formula & symmetry & case & method & volume [Å³ per atom] & experiment \\
\hline
A15 Ta3Au & - & under biaxial strain of +1% in the (001) plane & HSE12 & 18 & unstrained Ta3Au (Pm-3n): volume 17.78 Å³/atom (diffraction) \\
silicon phosphide (SiP) & R-3m & under an applied pressure of 4.5 GPa & PBEsol+D3(BJ) & 17 & SiP (Cmc21) at ambient pressure: volume 20.64 Å³/atom (293 K, diffraction) \\
TaTiC2 & Pmmn & - & hybrid DFT (HSE06) & 11 & - \\
CaIrO3-type magnesium metagermanate & - & - & rMS-RPBEl & 9 & MgGeO3 (C2/c): volume 10.88 Å³/atom (293 K, diffraction) \\